Simulation summary

La2AlSi (110) (P21/m, No. 11), 10.0 Å thin film; DFT-HSE06; theoretical Eg 0.0 eV
BiSb3W2O12 (Cm, No. 8); DFT-r2SCAN; theoretical Eg 1.7 eV
TiV3In2 (Amm2, No. 38); DFT (LDA); theoretical Eg 0.0 eV
PbSnS2 (P21/c, No. 14), nanosheet, 2-layer-thick film; DFT-HSE06; theoretical Eg 1.8 eV; vs experiment: bulk PbSnS2 (Pnma): optical gap = 1.05 eV
Tl3In2I5 (C2/m), (100) surface, 14.0 Å film; MS-B86bl (remark: doubtful: the cells may differ in a second way, such as a distortion that only some of them made, so their differences needn't come from the stated change); theoretical Eg 2.3 eV
TaNbSnO6 (C2, No. 5); PBEsol0+SOC; theoretical Eg 3.4 eV
Zr2Mo3Ge4 (100) (P21/c, No. 14), 12.8 Å thin film; HSEsol; theoretical Eg 0.0 eV
NiAl2, (100) film, about 8 Å thick ({100} on the underlying tetragonal axes), with Si for the outermost Al; OFR2; theoretical Eg 0.0 eV
ordered Ba0.5Sr0.5ZnSn (P-3m1, No. 164); optPBE-vdW; theoretical Eg 0.0 eV
thorium nitride fluoride (10-10) (R-3m, No. 166), 3.4 Å thin film; DFT-HSE06; theoretical Eg 2.2 eV; vs experiment: bulk ThNF (R-3m): band gap = 3.0 eV (approximate experimental value)
CaAuCuGe2 (100) (I-4m2, No. 119), 6.3 Å thin film; DFT-HSE06; theoretical Eg 0.0 eV
Hf4InC2Sb (11-20) (P-6m2, No. 187), 8.3 Å thin film; HSEsol; theoretical Eg 0.0 eV
IrCuZnGa (100) (I-4m2, No. 119), 7.6 Å thin film; DFT-HSE06; theoretical Eg 0.0 eV
Ti5IrGa2 (I4/mmm), (100) surface, 6.8 Å film; DFT-HSE06; theoretical Eg 0.0 eV
ordered Ta0.75Nb0.25O2F (Pmm2, No. 25); DFT-HSE06; theoretical Eg 3.8 eV
titanium diselenide, (001)-cut slab, roughly 8 Å in thickness, outermost Se sites occupied by Te; DFT-PBEsol; theoretical Eg 0.0 eV